- L21 Fe2MnSi, ε_biax = +2% in the (001) plane, all other strains zero: PBEsol+DMFT calculated band gap 0.00 eV
- Mn4FePtPd4 in P4mm: DFT (PBEsol) (remark: not the ground state) volume 14.1 Å³ per atom
- Au2MgF8 in I422: B3PW91 reflectance at 589 nm 6.327 %, refractive index at 589 nm 1.672, extinction coefficient at 589 nm 0.000, refractive index at 193 nm 2.139, extinction coefficient at 193 nm 0.240
- OII-hafnium(IV) oxide: DFT (r2SCAN) volume 9.8 Å³ per atom; vs lab value: HfO2 (P21/c): volume = 11.53 Å³/atom (diffraction)
- α-sodium monouranate: DFT (PBEsol) static dielectric constant 10.8
- alpha-elemental chromium, ε_biax = +1% in the (001) plane: MEAM (force field) energy relative to the unstrained cell 2.821 meV/atom, mean in-plane stress, positive in tension 3.738 GPa
- SnAgRhMn in F-43m: LAK formation energy -0.14 eV per atom
- C2H6Hg in P21/c: r2SCAN+D3(BJ) calculated band gap 4.40 eV
- In2Co2Y3La in Cm, ε_biax = +2% in the (001) plane, all other strains zero: DFT (r2SCAN) calculated band gap 0.00 eV
- HfScSrBaO6 in F-43m: hybrid DFT (HSE06) bulk modulus 147 GPa
- SnSi4CGe4 in I-4m2, [110]–[001] shear strain: +2.25%: GFN1-xTB (tight binding) calculated band gap 0.00 eV
- NiCa2N2 in I4/mmm, [001]–[110] shear strain: +3.6%: LDA+U magnetic moment 0.00 μB per atom
- Al5N2P2Bi in I-4m2: DFT (r2SCAN) (remark: doubtful) density of states within about 0.2 eV of the Fermi level 0.247 states/eV per atom
- RhLu3O in R-3c: MS1 density of states within about 0.2 eV of the Fermi level 0.851 states/eV per atom
- wurtz-stannite Cu2MgSiSe4: DFT (r2SCAN) calculated band gap 1.35 eV
- Sn2InPd4Sb in Pmm2, in the Ni4InSn2Sb lattice: N12 density of states within about 0.2 eV of the Fermi level 0.345 states/eV per atom
- OCl2 in I41/amd, at p = 2 GPa: HSE06+BSE binding energy of the lowest direct exciton 1.849 eV
- Ga2Mo in P6222: PET-OMAD-S (machine-learned potential) volume 17.4 Å³ per atom
- Si3GeC6 in Cm, [100] axis strained uniaxially by -1.2%: DFT (PBEsol) onset of strong absorption (10 per μm) 3.338 eV, reflectance at 589 nm 26.30 %, refractive index at 589 nm 3.105, extinction coefficient at 589 nm 0.032, refractive index at 193 nm 3.578, extinction coefficient at 193 nm 2.092
- YCaSe2 in P63/mmc: SevenNet-l3i5 (machine-learned potential) bulk modulus 53 GPa
- NiLaO3 in Imma, ε_biax = -4.5% in the (001) plane, all other strains zero: PBEsol+DMFT largest lasting moment of a d shell in the paramagnet 0.444 μB, largest instantaneous moment of a d shell 1.304 μB, mass enhancement of the quasiparticles 2.305
- WTa2Ge2 in P4/mbm, ε_biax = +1.5% in the (001) plane: r2SCAN+SOC density of states within about 0.2 eV of the Fermi level 0.526 states/eV per atom, energy relative to the unstrained cell 7.206 meV/atom, mean in-plane stress, positive in tension 4.734 GPa
- SnRb2Sb2 in Ibam: hybrid DFT (HSE06) formation energy -0.42 eV per atom
- PdMoTe4 in P21/c: DFT (PBEsol) elastic Debye temperature 282.6 K